{"formula": "3C-silicon carbide", "sg": "No. 216", "case": "-1% biaxial strain in the (111) plane", "xc": "PET-OMAD-S (machine-learned potential)", "total energy per atom referenced to zero strain [meV per atom]": 3.672, "mean in-plane stress σ∥ (positive = tensile) [GPa]": -5.801}
{"formula": "tetragonal Ir4Rh4Zn4Al3Ga", "sg": "No. 111", "xc": "r2SCAN", "ΔHf [eV/atom]": -0.7}
{"formula": "Y6Al3O2", "sg": "I4/mmm", "xc": "SevenNet-l3i5 (machine-learned potential)", "bulk modulus K [GPa]": 74}
{"formula": "hexagonal zinc telluride (ZnTe)", "sg": "No. 194", "xc": "PET-MAD-S 1.6 (machine-learned potential)", "average volume per atom [A^3/atom]": 29, "measured": "ZnTe (F-43m): volume = 28.08 Å³/atom (diffraction)"}
{"formula": "monoclinic AuCrTe2", "sg": "No. 8", "case": "on the lattice of AgCrTe2", "xc": "PBEsol+DMFT", "largest persistent d-electron local moment in the paramagnet [μB]": 3.549, "maximum short-time (τ = 0) d-shell moment [μB]": 3.737}
{"formula": "triclinic Cu4ZnPb", "sg": "No. 2", "case": "on the lattice of Cu4ZnGe", "xc": "PBEsol", "remark": "doubtful: it relaxed to a cell whose proportions differ from the given one's by over 8%", "density of states within about 0.2 eV of the Fermi energy [states/eV per atom]": 0.253}
{"formula": "rhombohedral Sc4PdPt2Ga", "sg": "No. 166", "case": "+0.75% uniaxial strain along [0001]", "xc": "HSE06", "average volume per atom [A^3/atom]": 18}
{"formula": "rhombohedral CaBi2GeO6", "sg": "No. 146", "case": "on the lattice of CaBi2NbO6", "xc": "GW (G₀W₀@HSE06)", "computed bandgap energy [eV]": 4.0}
{"formula": "monoclinic Sc2InAlN4", "sg": "No. 8", "xc": "PET-OMAD-S+D3(BJ) (machine-learned potential)", "average volume per atom [A^3/atom]": 11}
{"formula": "orthorhombic lanthanum tantalate (LaTaO4)", "sg": "No. 61", "case": "+1.2% biaxial strain in the (001) plane", "xc": "r2SCAN+SOC", "computed bandgap energy [eV]": 3.3}
{"formula": "monoclinic HfZrSi4C6", "sg": "No. 8", "case": "+2% biaxial strain in the (001) plane", "xc": "SevenNet-l3i5 (machine-learned potential)", "average volume per atom [A^3/atom]": 12}
{"formula": "orthorhombic barium dititanate (BaTi2O5)", "sg": "No. 62", "case": "+0.75% biaxial strain in the (100) plane", "xc": "PBEsol", "me* [m_0]": 1.86}
{"formula": "tetragonal RbMnSb", "sg": "No. 129", "xc": "WC", "remark": "not the ground state", "density of states within about 0.2 eV of the Fermi energy [states/eV per atom]": 0.700, "electron spin polarization in an energy window around EF [%]": -15.90, "largest on-site spin moment [μB]": 3.639, "MAE per atom (> 0 for easy axis) [meV per atom]": 0.114, "uniaxial magnetocrystalline anisotropy constant Ku (positive for easy axis) [MJ/m³]": 0.601, "orbital contribution to the magnetic moment of the most magnetic element [μB]": 0.056, "measured": "ordered moment = 4.22 μB (for Mn, at 9.9 K, by neutron diffraction)"}
{"formula": "monoclinic CH8AsN3O4", "sg": "No. 14", "case": "at 8 GPa", "xc": "HSE06+D3", "computed Eg (direct) [eV]": 5.760}
{"formula": "orthorhombic Sc5AsSe4", "sg": "No. 71", "xc": "MACE-MPA-0 (machine-learned potential)", "remark": "without LO-TO splitting", "top zone-centre optical mode [1/cm]": 230}
{"formula": "cubic barium zirconate", "sg": "No. 221", "xc": "PBEsol", "polycrystalline Poisson's ratio ν (Hill average)": 0.250, "aggregate compressional wave velocity VP [km s⁻¹]": 6.837, "polycrystalline shear wave velocity [km s⁻¹]": 3.949, "θD from the mean sound velocity [K]": 533.9, "measured": "Poisson's ratio = 0.237 (polycrystal, 96% dense, 298 K), Debye temperature = 544 K (from elastic constants, ultrasonic pulse echo)"}
{"formula": "Ga2TeS", "sg": "P-3m1", "case": "P-3m1 order with 17% unlike pairs", "xc": "MACE-MPA-0+D3(BJ) (machine-learned potential)", "ΔHf [eV/atom]": -0.5}
{"formula": "HfN", "sg": "P63/mmc", "xc": "GW (G₀W₀@PBE)", "remark": "doubtful", "average Fermi velocity [10⁵ m/s]": 7.110}
{"formula": "trigonal Ni6PtGe4", "sg": "No. 156", "xc": "optB86b-vdW", "computed bandgap energy [eV]": 0.0}
{"formula": "Ta4Mo3", "sg": "C2/m", "case": "+0.5% biaxial strain in the (001) plane", "xc": "SOGGA11", "density of states within about 0.2 eV of the Fermi energy [states/eV per atom]": 0.686, "total energy per atom referenced to zero strain [meV per atom]": 0.768, "mean in-plane stress σ∥ (positive = tensile) [GPa]": 1.684}
{"formula": "cubic ScMn2", "sg": "No. 227", "case": "on the lattice of ScOs2", "xc": "PBEsol+SOC", "total magnetic moment per atom [μB/atom]": 0.4}
{"formula": "monoclinic In3Al2PSb4", "sg": "No. 8", "case": "+1.5% shear strain between [010] and [001]", "xc": "r2SCAN", "computed bandgap energy [eV]": 0.6}
{"formula": "orthorhombic TlVF8", "sg": "No. 38", "xc": "GW (G₀W₀@r2SCAN)", "computed bandgap energy [eV]": 4.1}
{"formula": "triclinic C6H12Cl2HgN4O3", "sg": "No. 2", "xc": "SevenNet-0+D3(BJ) (machine-learned potential)", "average volume per atom [A^3/atom]": 10, "measured": "volume = 10.76 Å³/atom (294 K, diffraction)"}